| compound | space group | case | method | remark | result | measured |
|---|---|---|---|---|---|---|
| MgZnCd2Te4 | Pmm2, no. 25 | superlattice period 2 + 2 | DFT-PBEsol | - | mean interatomic distance between magnesium and its 4 nearest neighbouring atoms 2.779 Å | - |
| YTiC4 | Pmmm, no. 47 | - | DFT-PBE | doubtful: it includes the strain energy of another functional's geometry | heat of formation 0.09 eV per atom | - |
| Cd3ZnS2TeSe | Pm, no. 6 | superlattice period 1 + 1 | WC | - | calculated band gap E_g 0.60 eV | - |
| monteponite (cadmium oxide) | - | - | DFT (LDA) | - | calculated band gap E_g 0.00 eV | band gap = 0.84 eV (100 K, thermoreflectance) |
| β-cristobalite silica | Fd-3m, no. 227 | - | DFT (LDA) | - | volume per atom 16.9 Å³/atom | volume = 15.04 Å³/atom (diffraction) |
| SnGeC2 | P63mc | - | DFT-PBE | - | hole eff. mass (directional harmonic avg.) 0.303 m0 | - |
| InGaSe2 | - | isolated sheet, bilayer, 180° twist, Se on top of Ga | PBE+D3(BJ) | - | unit-cell edge length a 3.898 Å; ⟨d_NN⟩ 2.574 Å; z_max − z_min of the atomic positions 13.32 Å; distance between the centres of the two layers 8.201 Å | - |
| Ti2Mo2CN3 | P3m1, no. 156 | - | DFT-PBE | doubtful | density of states N(E) averaged over approximately E_F ± 0.4 eV 0.545 states/eV per atom; spin polarization near the Fermi level -10.93 %; maximum spin magnetic moment on a single atom 0.338 μB | - |
| SnGeSeS | Pm, no. 6 | superlattice period 2 + 2 | PBE+D2 | - | calculated band gap E_g 0.59 eV | - |
| D0a MoNi3 | - | - | DFT-r2SCAN | - | heat of formation -0.06 eV per atom | - |
| AuBiPCl | R3m, no. 160 | - | vdW-DF-cx | doubtful: it includes the strain energy of another functional's geometry | heat of formation -0.03 eV per atom | - |
| Ag2AlGaTe4 | P3m1, no. 156 | superlattice period 1 + 1 | PET-MAD-S 1.6 (machine-learned potential) | - | volume per atom 31.3 Å³/atom | - |